DFT results

We ran r2SCAN+rVV10 on Na2HfGeO5 [P4/nmm] and found that its ρ is 5.32 g cm⁻³, its formation energy with respect to competing phases is 36 meV atom⁻¹ and its atomisation energy per atom is 5.60 eV per atom.
When Rb4Sr2ZrNbO7N [Pc] (site: Sr1) is calculated with r2SCAN+U ΔSCF, scaled to measurement, the E_abs(Ce³⁺, lowest 4f→5d) is 2.11 eV.
When potassium iron aluminum oxide (K2FeAlO4) [C222_1] is calculated with r2SCAN+U, the magnetization M is 0.00 μB per atom.
We ran r2SCAN on In3B7N10 [P-6] and found that its V/N is 11.7 Å³ per atom.
We ran r2SCAN on the (101) facet of K-Au-In compound K3Au2In5 [Ibam] and found that its E_surf is 0.34 J/m².
We ran r2SCAN+rVV10 on yttrium indium nitride (Y9In3N2) [P-3m1] (remark: the magnetic order is undecided) and found that its magnetization M is 0.13 μB per atom.
We ran r2SCAN on rhombohedral perovskite HgTiO3 [R3c] and found that its ρ is 8.54 g cm⁻³, its formation energy with respect to competing phases is 71 meV atom⁻¹ and its atomisation energy per atom is 4.82 eV per atom.
When Zn16GaGe15N32 [P1] is calculated with r2SCAN, the V/N is 11.4 Å³ per atom.
When rhombohedral perovskite LaAlO3 is calculated with a fit to the RPA's screening (on r2SCAN's bands), the reciprocal screening length is 1.50 Å⁻¹.
When the Ni-Pd-Pt compound Ni2Pd4Pt3 [I4/mmm] (double counting: fixed, kelvin: 600) is calculated with r2SCAN+DMFT at 600 K with a fixed double counting, paramagnetic, the charge gap of the paramagnetic DMFT solution is 0.0 eV and the DMFT mass enhancement 1/Z is 1.29.
When the Ba-Mg-Au compound Ba3MgAu5 [Pmmn] is calculated with r2SCAN, the ρ is 9.03 g cm⁻³, the formation energy with respect to competing phases is 6 meV atom⁻¹, the atomisation energy per atom is 3.54 eV per atom and the N(E_F) is 0.43 per eV per atom.
We ran r2SCAN on magnesium hafnium tungsten nitride (Mg15Hf16WN32) [Pmm2] and found that its formation energy from the elements is -1.64 eV per atom.
We ran r2SCAN on Ti28Au12Si2C21 [P-1] and found that its formation energy from the elements is -0.81 eV per atom.
We ran r2SCAN on the (111) facet of Hf-Cu compound HfCu [Cmcm] and found that its E_vac − E_F is 4.25 eV.
When strontium magnesium phosphide (Sr2MgP2) [Cmc2_1] is calculated with LAK, the ρ is 3.19 g cm⁻³ and the formation energy with respect to competing phases is -13 meV atom⁻¹.
We ran r2SCAN on NaNb9C6Se6 [P-31m] and found that its magnetization M is 0.00 μB per atom.
When BaZr(BO3)2 [R-3] is calculated with HSE06, the theoretical energy band gap is 6.16 eV.
When radium molybdenum oxide (Ra3Mo2O9) [Cm] is calculated with r2SCAN+U, of the electrons alone, at long wavelengths, the birefringence is 0.120 and the RI is 2.077.
We ran RPBE on an ordered MnGe0.75Si0.25(11-20) slab [R3] (slab: large) and found that its RPBE adsorption energy of C is 2.28 eV, its RPBE adsorption energy of O is -0.37 eV and its carbon adsorption energy minus oxygen adsorption energy calculated with the RPBE functional is 2.65 eV.
We ran r2SCAN on interstitial He in LaNi8P24 [Pm-3] and found that its single-atom helium binding energy in the host is -0.13 eV, its ΔV_rel(He_i) is 0.9 Å3 and its difference in total cell magnetic moment (with minus without one interstitial He atom) is 0.00 μB.
We ran HSE06 on cadmium ruthenium chloride (Cd2RuCl6) [R-3] and found that its theoretical energy band gap is 3.12 eV.
When ScHfZrFe5Co [P-3m1] is calculated with r2SCAN, the formation energy from the elements is -0.24 eV per atom.
When VO2 [P-1] is calculated with r2SCAN+U, the incompressibility is 168 GPa. As measured, VO2 (monoclinic M1, P21/c) has a bulk modulus of 194 GPa (single crystal, 300 K, single-crystal XRD equation of state).
We ran HSE06 on calcium zinc oxide (Ca2ZnO3) [Immm] and found that its theoretical smallest valence-to-conduction band separation at the same k-point is 2.68 eV.
We ran r2SCAN+rVV10 on Se7S2 [C2] and found that its magnetization M is 0.00 μB per atom.
When Sc2PbC MAX phase is calculated with r2SCAN, the V/N is 18.8 Å³ per atom.
We ran r2SCAN on the (111) surface of Y4RhSe3 [Cmcm] and found that its E_vac − E_F is 2.91 eV.
When Li3La8CuNb4O24 [P-1] is calculated with r2SCAN, the shear modulus G is 49 GPa and the Young's modulus of elasticity is 129 GPa.
When NbW4 [I4/m] is calculated with r2SCAN, the formation energy from the elements is -0.05 eV per atom.
We ran r2SCAN on calcium cadmium oxide (Ca3CdO4) [I4/mmm] and found that its formation energy from the elements is -2.74 eV per atom.
When Ba6Ti4O13(O2) [P4/nmm] is calculated with r2SCAN+U+rVV10, the incompressibility is 113 GPa.
When NiZr2Te4 [P-1] is calculated with r2SCAN, the V/N is 29.7 Å³ per atom.